Simulation summary

DFT-LDA predicts that ordered W0.5Mo0.5Rh [Cmmm] has an E_f of -0.20 eV per atom.

DFT-LDA gives hP12-tungsten diboride a DOS within ~0.4 eV of EF of 0.272 states/eV per atom.

HISS gives ordered Sr0.5Ca0.5AuGa [P-3m1] a cell volume per atom of 23.3 Å^3/atom.

DFT (r2SCAN) predicts that ordered CaHg0.5Zn1.5O3 [P3m1] has a density of 5.477 g cm⁻³, a nearest-neighbor distance averaged over all atoms of 2.035 Å, a unit cell dimension a of 3.426 Å, a c-axis lattice parameter of 17.09 Å and a ⟨d⟩ from the Ca site to its 4 NNs of 2.181 Å.

DFT (PBEsol) predicts that Rb2MgSnSe4 [I-4] has a directional harmonic mean hole mass ⟨1/mh*⟩⁻¹ of 0.705 m0.

DFT (r2SCAN) gives Ga2Al3O8 [C2/m] (-2% biaxial strain in the (010) plane) a DOS within ~0.4 eV of EF of 0.352 states/eV per atom, a strain energy of 9.116 meV/atom and an average in-plane stress (σxx + σyy)/2 (tensile > 0) of -7.753 GPa.

DFT (r2SCAN) gives AgCu2AsSe4 [Pmn21] a theoretical bandgap of 0.00 eV.

DFT (PBEsol) gives AgCuGa [Cc] an E_f of -0.03 eV per atom.

DFT-LDA gives ZrPt2Se5Te [Cm] a theoretical lowest direct bandgap of 0.440 eV.

DFT (r2SCAN) predicts that ordered Hg0.25Zn0.75Se0.25Te0.75 [R3m] (P = 2 GPa) has a cell volume per atom of 27.6 Å^3/atom.

AFQMC gives SrCa2NAs [P4/mmm] a cohesive energy per atom of 3.719 eV per atom.

HSE03+SOC gives Ti4N3O [Cmmm] a cell volume per atom of 9.4 Å^3/atom.

optB88-vdW gives K2Au2Se3S [Amm2] a directional harmonic mean hole mass ⟨1/mh*⟩⁻¹ of 1.768 m0.

r2SCAN+D3(BJ) predicts that Te2Se [R3m] (remark: without LO-TO splitting) has an ω_max(Γ) of 204 cm^-1.

TASK predicts that Mg2LiInS4 [I-42m] has an electron band mass of 0.54 m0.

DFT (PBEsol) predicts that CsRbCaBr4 [I4mm] has a cell volume per atom of 39.0 Å^3/atom.

DFT (PBEsol) predicts that Li3Ga [Fm-3m] has a lowest zone-center optical phonon frequency (negative if imaginary) of 207.6 cm^-1.

mBEEF gives ordered Mg0.25Cd0.25Zn0.5Se [P-42m] an E_f of -0.88 eV per atom.

DSH predicts that GaPO4 (gallium(III) phosphate) [I-4] (+0.5% [110] uniaxial strain) has a theoretical bandgap of 9.85 eV. When unstrained GaPO4 (P3121) is measured, the band gap is 7.1 eV.

r2SCAN+D3(BJ) gives YAl3O6 [R3] (remark: without LO-TO splitting) an ω_max(Γ) of 775 cm^-1.

DFT (r2SCAN) predicts that Lu2ScSn3O6 [C2/m] has a cell volume per atom of 16.0 Å^3/atom.

r2SCAN+rVV10 gives HfSeS [P2/m] a cell volume per atom of 23.9 Å^3/atom.

DFT-LDA gives CoPt3 [C2/m] ((001) biaxial strain, ε = +1.2%) a net spin moment of 0.69 Bohr magnetons per atom. Experiment gives unstrained Co0.25Pt0.75 (Pm-3m) a saturation moment per atom of 0.7 μB.

DFT (r2SCAN) predicts that ZrVLi [P4/nmm] (P = 2.5 GPa) has a theoretical bandgap of 0.00 eV.

DFT (r2SCAN) gives cubic trisodium antimonide [Fm-3m] ((001) biaxial strain, ε = +0.75%) a strain energy of -0.005 meV/atom and an average in-plane stress (σxx + σyy)/2 (tensile > 0) of 0.065 GPa.

PET-OMat-S (machine-learned potential) predicts that Mo5As2P3 [P-6m2] (remark: without LO-TO splitting) has an ω_max(Γ) of 428 cm^-1.

rVV10 gives HfSn2Te6 [P-3m1] ((0001) biaxial strain, ε = -1%) a lowest zone-center optical phonon frequency (negative if imaginary) of 13.50 cm^-1.

DFT (r2SCAN) predicts that Sc2CoIn [P4/mmm] (remark: without LO-TO splitting) has an ω_max(Γ) of 264 cm^-1.

TASK predicts that Sr2ScAgO4 [P4/mmm] has a theoretical bandgap of 3.23 eV.

BEEF-vdW predicts that CsScTe2 [P63/mmc] (remark: without LO-TO splitting) has an ω_max(Γ) of 220 cm^-1.

rVV10 gives ordered PtS1.5Te0.5 [P3m1] ((0001) biaxial strain, ε = +3%) a lowest zone-center optical phonon frequency (negative if imaginary) of 37.62 cm^-1.

HSE12 gives BeSiP2 [I-42d] a theoretical bandgap of 2.09 eV.